Calculated properties

1. β-CdAu: LDA density of states within about 0.2 eV of the Fermi energy 0.236 states/eV per atom, mean magnitude of the group velocity on the Fermi surface 15.94 10⁵ m/s
2. zirconium nitride (P63/mmc, no. 194), +2.25% (10-10) biaxial strain: r²SCAN density of states within about 0.2 eV of the Fermi energy 0.289 states/eV per atom, E_strained − E_unstrained 20.15 meV/atom, average in-plane stress (σxx + σyy)/2 (tensile > 0) 11.55 GPa
3. boron phosphide (P-6m2, no. 187): PBE+D3(BJ) density of states within about 0.2 eV of the Fermi energy 0.296 states/eV per atom, mean magnitude of the group velocity on the Fermi surface 15.26 10⁵ m/s, energy relative to wurtzite 1292 meV/atom
4. Mo3Ag (P2/m): LAK density of states within about 0.2 eV of the Fermi energy 0.682 states/eV per atom, mean magnitude of the group velocity on the Fermi surface 4.127 10⁵ m/s
5. Ru2Co4InAl (R-3m, no. 166): WC density of states within about 0.2 eV of the Fermi energy 0.709 states/eV per atom, spin polarization near the Fermi level -26.44 %, maximum local spin moment 1.535 μB
6. ZrHfSiGe (Pmmm): GGA-PBE density of states within about 0.2 eV of the Fermi energy 0.409 states/eV per atom, mean magnitude of the group velocity on the Fermi surface 4.376 10⁵ m/s
7. layered LiMoO2 (R-3m): r²SCAN density of states within about 0.2 eV of the Fermi energy 0.244 states/eV per atom, mean magnitude of the group velocity on the Fermi surface 6.821 10⁵ m/s
8. Heusler MnPd2Sb (Fm-3m, no. 225), uniaxial [001] strain of -0.8%: r2SCAN+rVV10 density of states within about 0.2 eV of the Fermi energy 0.333 states/eV per atom, mean magnitude of the group velocity on the Fermi surface 6.602 10⁵ m/s, spin polarization near the Fermi level -6.15 %, maximum local spin moment 4.182 μB; vs expt.: unstrained MnPd2Sb (Fm-3m): ordered moment = 4.4 μB (for Mn, magnetic and neutron diffraction study)
9. MnFeCo2 (P4mm, no. 99), +1% [100] uniaxial strain, lateral dimensions fixed: WC (remark: doubtful) density of states within about 0.2 eV of the Fermi energy 1.358 states/eV per atom, mean magnitude of the group velocity on the Fermi surface 2.621 10⁵ m/s, spin polarization near the Fermi level -18.50 %, maximum local spin moment 1.910 μB, E_strained − E_unstrained 1.090 meV/atom, applied uniaxial stress (σ > 0 for tension) 3.974 GPa
10. silicon-II: MS2 (remark: doubtful: it relaxed to a cell whose proportions differ from the given one's by over 8%) density of states within about 0.2 eV of the Fermi energy 0.319 states/eV per atom, mean magnitude of the group velocity on the Fermi surface 12.72 10⁵ m/s
11. WTi3 (P2/m, no. 10): GGA-PBE density of states within about 0.2 eV of the Fermi energy 1.427 states/eV per atom, mean magnitude of the group velocity on the Fermi surface 2.276 10⁵ m/s
12. TiCo (Pm-3m, no. 221): GGA-PBEsol (remark: doubtful) density of states within about 0.2 eV of the Fermi energy 1.066 states/eV per atom, spin polarization near the Fermi level 16.33 %, maximum local spin moment 0.750 μB
13. SiGe (I-4m2, no. 119): LAK density of states within about 0.2 eV of the Fermi energy 0.337 states/eV per atom, mean magnitude of the group velocity on the Fermi surface 13.75 10⁵ m/s
14. BaPbZrRuO6 (P4mm, no. 99): GGA-PBE density of states within about 0.2 eV of the Fermi energy 0.317 states/eV per atom, spin polarization near the Fermi level -81.16 %, maximum local spin moment 1.481 μB
15. RhCu (P-6m2, no. 187), +2% (0001) biaxial strain: SCAN density of states within about 0.2 eV of the Fermi energy 1.045 states/eV per atom, mean magnitude of the group velocity on the Fermi surface 3.551 10⁵ m/s, spin polarization near the Fermi level -43.37 %, maximum local spin moment 0.489 μB, E_strained − E_unstrained 10.81 meV/atom, average in-plane stress (σxx + σyy)/2 (tensile > 0) 7.439 GPa
16. TaPtS4 (P2/m, no. 10), under 3 GPa pressure: LDA density of states within about 0.2 eV of the Fermi energy 0.559 states/eV per atom
17. Co4GeSi (P-6m2, no. 187): GGA-PBEsol density of states within about 0.2 eV of the Fermi energy 1.028 states/eV per atom
18. Ti2HgC2 (P4mm, no. 99): LDA density of states within about 0.2 eV of the Fermi energy 0.326 states/eV per atom
19. HfMoS2Te2 (P3m1, no. 156), +1.6% biaxial (0001) strain at constant perpendicular cell length: GGA-PBEsol density of states within about 0.2 eV of the Fermi energy 0.378 states/eV per atom
20. ZrCS (C2/m, no. 12), +2% (001) biaxial strain: AM05 density of states within about 0.2 eV of the Fermi energy 0.221 states/eV per atom
21. cubic scandium nitride: LDA (remark: doubtful) density of states within about 0.2 eV of the Fermi energy 0.029 states/eV per atom
22. NbTaRuCo5 (Pmm2, no. 25), under 5 GPa pressure: r²SCAN density of states within about 0.2 eV of the Fermi energy 0.778 states/eV per atom
23. NbWO4 (Cmmm, no. 65), +3% biaxial (001) strain at constant perpendicular cell length: LAK density of states within about 0.2 eV of the Fermi energy 0.509 states/eV per atom
24. SnC6 (P6/mmm, no. 191): GGA-PBEsol (remark: doubtful: it relaxed to a cell whose proportions differ from the given one's by over 8%) density of states within about 0.2 eV of the Fermi energy 0.247 states/eV per atom
25. LiTaF3 (P63/mmc, no. 194): GGA-PBEsol density of states within about 0.2 eV of the Fermi energy 0.896 states/eV per atom, Voigt–Reuss–Hill shear modulus 9.85 GPa, modulus of elasticity (Hill average) 27.86 GPa, C11 52.66 GPa, C12 49.93 GPa, C13 25.39 GPa
26. Zr3NbC4 (R-3m, no. 166), +2% (0001) biaxial strain: LDA density of states within about 0.2 eV of the Fermi energy 0.284 states/eV per atom
27. SbNbSe4, two-dimensional crystal: GGA-PBE density of states within about 0.2 eV of the Fermi energy 0.220 states/eV per atom
28. AlWMo (Imm2, no. 44), under 8 GPa pressure: WC density of states within about 0.2 eV of the Fermi energy 0.623 states/eV per atom, mean magnitude of the group velocity on the Fermi surface 4.962 10⁵ m/s
29. orthorhombic PtSi (Pnma), +3% uniaxial strain along [001]: GGA-PBEsol density of states within about 0.2 eV of the Fermi energy 0.258 states/eV per atom, E_strained − E_unstrained 8.010 meV/atom, applied uniaxial stress (σ > 0 for tension) 5.479 GPa
30. CdTi4P4S (I4/mmm, no. 139), under 4 GPa pressure: GGA-PBE density of states within about 0.2 eV of the Fermi energy 0.682 states/eV per atom
31. TiTaRu2 (P4/mmm, no. 123): LDA density of states within about 0.2 eV of the Fermi energy 0.785 states/eV per atom, mean magnitude of the group velocity on the Fermi surface 3.456 10⁵ m/s
32. CoMnNi (P3m1, no. 156), constrained to the CoPtNi lattice: GGA-PBEsol (remark: doubtful) density of states within about 0.2 eV of the Fermi energy 1.544 states/eV per atom, spin polarization near the Fermi level -50.71 %, maximum local spin moment 2.911 μB